Simulation summary

* LuNbS4 (space group I-4m2), at 3 GPa: DFT-PBEsol lattice parameter along the a axis 4.959 angstrom, c 10.45 angstrom, D_calc 5.120 g/cm^3, mean NN distance 2.436 angstrom, average distance from the Lu site to its 6 nearest neighbors 2.534 angstrom
* AsIn2N (space group P-4m2, tetragonal), -2% biaxial strain in the (001) plane: DFT-r2SCAN lattice parameter along the a axis 3.849 angstrom, c 5.682 angstrom, D_calc 6.283 g/cm^3, mean NN distance 2.321 angstrom, distance from indium to the closest atom in its first coordination shell 2.239 angstrom, longest In bond length in the first coordination shell 2.239 angstrom
* As2Mg4P2Pb (space group P4/mmm, tetragonal): DFT-r2SCAN lattice parameter along the a axis 4.395 angstrom, c 11.43 angstrom, D_calc 3.881 g/cm^3, mean NN distance 2.623 angstrom
* NbW (space group Pm-3m, cubic), at 4 GPa: DFT-PBE lattice parameter along the a axis 3.220 angstrom, D_calc 13.77 g/cm^3, mean NN distance 2.789 angstrom
* tetragonal SrTiO3 (space group I4/mcm): DFT (LDA) lattice parameter along the a axis 5.444 angstrom, c 7.755 angstrom, D_calc 5.304 g/cm^3, mean NN distance 2.068 angstrom; vs expt.: a = 5.511, c = 7.796 Å (diffraction); SrTiO3 (Pm-3m): density 5.13 g/cm³ (synthetic)
* MoO6Te (space group P4/mbm, tetragonal), at 5 GPa: DFT-r2SCAN lattice parameter along the a axis 5.144 angstrom, c 7.505 angstrom, D_calc 5.344 g/cm^3, mean NN distance 1.882 angstrom, distance from tellurium to the closest atom in its first coordination shell 1.876 angstrom, longest Te bond length in the first coordination shell 1.890 angstrom
* O2Si (space group C2/c, monoclinic), +1.6% biaxial strain in the (010) plane: DFT-PBE lattice parameter along the a axis 9.095 angstrom, lattice parameter b 5.033 angstrom, c 9.122 angstrom, D_calc 2.062 g/cm^3, mean NN distance 1.633 angstrom, distance from oxygen to the closest atom in its first coordination shell 1.628 angstrom; vs expt.: unstrained O2Si (tridymite, orthorhombic): density 2.27 g/cm³
* lithium niobate-type FeO3Ti, +1.6% uniaxial strain along [0001]: DFT-PBE lattice parameter along the a axis 5.088 angstrom, c 14.04 angstrom, D_calc 4.801 g/cm^3, mean NN distance 1.940 angstrom, distance from iron to the closest atom in its first coordination shell 2.055 angstrom, longest Fe bond length in the first coordination shell 2.124 angstrom; vs expt.: unstrained FeO3Ti (LiNbO3-type, R3c): a = 5.124, c = 13.747 Å (hexagonal setting, synchrotron powder XRD); unstrained FeO3Ti (wangdaodeite (LiNbO3 type), R3c): density 4.9 g/cm³
* K2La2SiC3O12 (space group Pm): DFT-PBEsol lattice parameter along the a axis 6.334 angstrom, lattice parameter b 5.291 angstrom, c 8.294 angstrom, D_calc 3.656 g/cm^3, mean NN distance 1.604 angstrom, conventional unit cell angle β 90.23 deg
* Ir4Mo2NbSi4Ta (space group Pm, monoclinic): DFT-PBEsol lattice parameter along the a axis 6.305 angstrom, lattice parameter b 3.798 angstrom, c 7.175 angstrom, D_calc 13.02 g/cm^3, mean NN distance 2.440 angstrom, conventional unit cell angle β 90.06 deg
* O4TaV (space group I41md, tetragonal): DFT-PBEsol lattice parameter along the a axis 6.627 angstrom, c 5.941 angstrom, D_calc 7.534 g/cm^3, mean NN distance 1.970 angstrom, distance from vanadium to the closest atom in its first coordination shell 1.958 angstrom, longest V bond length in the first coordination shell 2.010 angstrom
* Br6GaSb, sheet: DFT-PBE lattice parameter along the a axis 6.937 angstrom, mean NN distance 2.616 angstrom, height difference Δz between the highest and lowest atoms 3.072 angstrom, distance from bromine to the closest atom in its first coordination shell 2.584 angstrom, longest Br bond length in the first coordination shell 2.841 angstrom
* CdI2-type Te2Ti: PBE+D3(BJ) lattice parameter along the a axis 3.695 angstrom, c 6.374 angstrom, D_calc 6.677 g/cm^3, mean NN distance 2.748 angstrom; vs expt.: a = 3.766 Å (CdI2 type), density 6.26 g/cm³ (CdI2 type, X-ray diffraction)
* BiBr2GeK (space group P-6m2, hexagonal), at 1.5 GPa: DFT-PBE lattice parameter along the a axis 4.854 angstrom, c 9.062 angstrom, D_calc 4.315 g/cm^3, mean NN distance 2.880 angstrom, average distance from the Bi site to its 3 nearest neighbors 2.802 angstrom
* Li2Na6Ni5O10 (space group Cm, monoclinic): PBE+U lattice parameter along the a axis 8.018 angstrom, lattice parameter b 13.79 angstrom, c 5.580 angstrom, conventional unit cell angle β 111.2 deg
* RbYCr2O6 (space group P4/mmm), no spin: DFT-PBE lattice parameter along the a axis 3.828 angstrom, c 7.484 angstrom, D_calc 5.668 g/cm^3, mean NN distance 2.038 angstrom